DFT results

LDA gives Sn3O4 [P21/c] (-0.75% uniaxial strain along [001]) a theoretical band gap E<sub>g</sub> of 1.81 eV. Measurements on Sn3O4 (P21/c) find a band gap of 2.61 eV (nanostructure, diffuse reflectance).
PBEsol gives RbScGaF7 [Immm] an atomic volume of 13.4 Å3/atom.